| formula | space group | case | functional | remark | result | experiment |
|---|---|---|---|---|---|---|
| Zn₃MgO | Pm3̄m, #221 | - | MACE-MPA-0 (machine-learned potential) | - | energy of formation -0.54 eV/atom | - |
| BeCu2SnTe4 | I-4 | - | WC | doubtful: it includes the strain energy of another functional's geometry | energy of formation -0.17 eV/atom | - |
| IrCo₅Ni | Cmmm, #65 | - | r2SCAN | doubtful | volume 11.4 Å³/atom | - |
| TiWMoCo | Imm2, #44 | - | r2SCAN | - | Poisson's ratio (Hill average) 0.325; longitudinal speed of sound in a polycrystal 5.506 km/s; transverse speed of sound in a polycrystal 2.803 km/s; elastic Debye temperature 381.2 K | - |
| LuCuO₂ | R3̄m, #166 | - | PBEsol | without LO-TO splitting | top optical phonon 685 cm-1 | - |
| MoCo₂Pt | I4/mmm, #139 | under 2.5 GPa | LDA | - | density of states within about 0.4 eV of the Fermi level 1.239 states/eV per atom; largest spin moment on one atom 0.542 μB | - |
| PdPt3In4 | Im-3m | +1.5% uniaxial strain along [110] | BLYP | - | density of states within about 0.2 eV of the Fermi level 0.372 states/eV per atom | - |
| C4H7BrClNS2 | Cc | - | PBEsol | - | theoretical smallest direct gap 2.310 eV | - |
| Sr2Ti2As2OF2 | I4/mmm | - | r2SCAN | - | density 4.955 g/cm³; mean distance to the nearest neighbour 2.369 Å; lattice constant a 4.034 Å; lattice constant c 19.55 Å; mean distance from the As site to its 4 nearest neighbours 2.701 Å | a = 4.049 Å |
| Ni₃Pt₂Ga | Cmmm, #65 | - | PET-OMat-S (machine-learned potential) | - | energy of formation -0.28 eV/atom | - |
| Au₂Ge | Fm3̄m, #225 | - | OFR2 | - | volume 19.0 Å³/atom | - |
| SbF3 | P63/mmc | - | HSE06 | - | density 6.095 g/cm³; mean distance to the nearest neighbour 2.268 Å; lattice constant a 4.022 Å; lattice constant c 6.953 Å; mean distance from the Sb site to its 11 nearest neighbours 2.475 Å | SbF3 (Ama2): density 4.38 g/cm³ (288 to 298 K) |
| ordered Mg₀.₅Cd₀.₅Y₃Si₂ | P4/mmm, #123 | at the lattice parameters of MgCdY₆Al₄ | MS-PBEl | - | theoretical band gap 0.00 eV | - |
| TiRh₄Zn₂Ge | P4/mmm, #123 | +1% isotropic strain within the (001) plane | r2SCAN+SOC | - | density of states within about 0.2 eV of the Fermi level 0.311 states/eV per atom | - |
| ordered Ta₂In₀.₅Ga₀.₅ | C2/m, #12 | (001) biaxial strain, ε∥ = +2%, ε⊥ = 0 | PBEsol | - | density of states within about 0.2 eV of the Fermi level 0.860 states/eV per atom; energy relative to the unstrained cell 15.41 meV/atom; mean in-plane stress, positive in tension 6.708 GPa | - |
| BaAg₂AlSe₄ | I4̄2m, #121 | - | r2SCAN+SOC | - | volume 26.0 Å³/atom | - |
| ordered SnSe₀.₇₅Te₀.₂₅ | - | 2D sheet, biaxially strained in plane by +2.25% | SCAN+rVV10 | - | hole mass (harmonic mean over directions) 0.275 m_e | - |
| ReMn₂Ga | Fm3̄m, #225 | - | PBEsol | - | energy of formation -0.06 eV/atom | - |
| ordered NbS₁.₅Te₀.₅ | - | 2D sheet, uniaxially strained by -0.8% along a shortest lattice vector | mBEEF | - | density of states within about 0.2 eV of the Fermi level 0.751 states/eV per atom; energy relative to the unstrained cell 0.671 meV/atom; uniaxial stress, positive in tension -0.448 N/m | - |
| Sr3RuFe2O9 | P-3m1 | - | HSE06 | - | largest spin moment on one atom 3.956 μB | - |
| Fe₃Si | Fm3̄m, #225 | - | PBEsol | - | energy of formation -0.38 eV/atom | formation enthalpy -93.8 kJ/mol (298 K) |
| Cs₂PdF₃I | Amm2, #38 | - | PET-MAD-S 1.6 (machine-learned potential) | without LO-TO splitting | top optical phonon 489 cm-1 | - |
| Zr₆RuO | P1̄, #2 | - | HSE06 | - | theoretical band gap 0.00 eV | - |
| BaAg₂MnS₄ | I222, #23 | - | PBEsol | - | lattice constant a 6.086 Å; lattice constant b 7.119 Å; lattice constant c 7.955 Å; density 5.167 g/cm³; mean distance to the nearest neighbour 2.380 Å | - |
| Bi₂O₃ | P4̄2₁c, #114 | +0.5% isotropic strain within the (001) plane | PBEsol | - | energy relative to the unstrained cell -0.022 meV/atom; mean in-plane stress, positive in tension 0.317 GPa | - |
| SbPbF₇ | P1̄, #2 | - | rVV10 | - | theoretical smallest direct gap 3.518 eV | - |
| MnAs2O6 | P-31m | spins up-up-down | WC | - | largest spin moment on one atom 4.511 μB; energy relative to the parallel start -16.42 meV per Mn atom | - |
| C₂₀H₂₈O₄ | P1̄, #2 | - | TM | - | mean electron mass 1.13 m_e | - |
| SrRuO₃ | P6₃mc, #186 | under 5 GPa | MACE-MPA-0 (machine-learned potential) | - | volume 13.1 Å³/atom | SrRuO3 (Pnma) at ambient pressure: volume 12.08 Å³/atom (diffraction) |
| Mo₇Ni₃ | C2/m, #12 | - | PBEsol+DMFT | - | largest lasting moment of a d shell in the paramagnet 0.096 μB; largest instantaneous moment of a d shell 1.760 μB; mass enhancement of the quasiparticles 1.191 | - |
| TiIr₂ | Fd3̄m, #227 | - | r2SCAN+D3(BJ)-ATM | - | theoretical band gap 0.00 eV | - |
| Sr₂PtPd₃Ga₄ | P4̄m2, #115 | - | mBEEF | - | density of states within about 0.2 eV of the Fermi level 0.548 states/eV per atom | - |